PBEsol gives a slab model of the (001) surface of Mg$_4$In$_5$Ga (about 14 Å thick (on the ordered crystal's own axes), with Hg for the outermost In) an average nearest-neighbour interatomic distance of 2.930 Å, a thickness between the outermost atoms of 11.61 Å and a minimum distance d$_{min}$ from a substitution site to any atom in the rest of the slab of 2.844 Å.
r2SCAN gives a neutral Tl-on-La antisite in LaHg2Tl [Fm-3m] (32-atom cell) a density of states within about 0.4 eV of the Fermi energy of 0.425 states/eV per atom.
PET-OMat-S (machine-learned potential) predicts that a neutral bismuth-on-sulfur antisite (3-fold site) in MnBiS$_2$Br [C2/m, #12] (30-atom cell, from the pure elements) (remark: not the ground state) has a defect formation enthalpy ΔH$_f$ of 1.9 eV.
r2SCAN predicts that the (001) surface of Co4Ni [Immm] (6.1 Å film) (remark: doubtful: it includes the strain energy of another functional's geometry) has an E$_{surf}$ of 2.7 J/m^2.
SevenNet-0 (machine-learned potential) predicts that Cd substituting for Al in Ga3AlSb4 [Pm] (1 in 4) has an energy of substitution of 0.3 eV.
HSE06 gives the (110) surface of YTi2Rh3 [P4/mmm] (8.7 Å film) a theoretical VBM–CBM gap of 0.0 eV.
r2SCAN predicts that a neutral sodium monovacancy in RbNaMg$_2$Bi$_2$ [P4mm, #99] (24-atom cell, from the pure elements) has a defect formation enthalpy ΔH$_f$ of 1.4 eV.
HSE06 predicts that SrPdAgSi$_2$(100) surface [I$\bar{4}$m2, #119] (8.7 Å film) has a WF of 3.7 eV.
HISS predicts that BaFeSi$_3$(100) surface [I4mm, #107] (8.5 Å film) (remark: doubtful) has a WF of 3.1 eV.
M06-SX gives a neutral radium monovacancy in Ra$_2$ZrO$_4$ [I4/mmm, #139] (35-atom cell) a theoretical largest spacing between adjacent energy levels near the Fermi level of 4.175 eV, a theoretical E$_{gap}$ (HOMO-LUMO) of 0.519 eV, a net spin magnetisation per cell of 2 μB and a maximum local spin moment of 0.427 μB.
r²SCAN+D3(BJ)-ATM predicts that Ti$_2$Rh$_9$Zn [P4/mmm, #123] has a density of states within about 0.4 eV of the Fermi energy of 0.848 states/eV per atom.
HSE06 gives the (001) face of GaP (gallium(III) phosphide) [P4$_2$/mnm, #136] (5.8 Å film) a theoretical direct gap E$_g$,dir of 1.592 eV. In the lab, bulk GaP (F-43m) shows a smallest direct gap of 2.78 eV (E0 end point of the alloy series).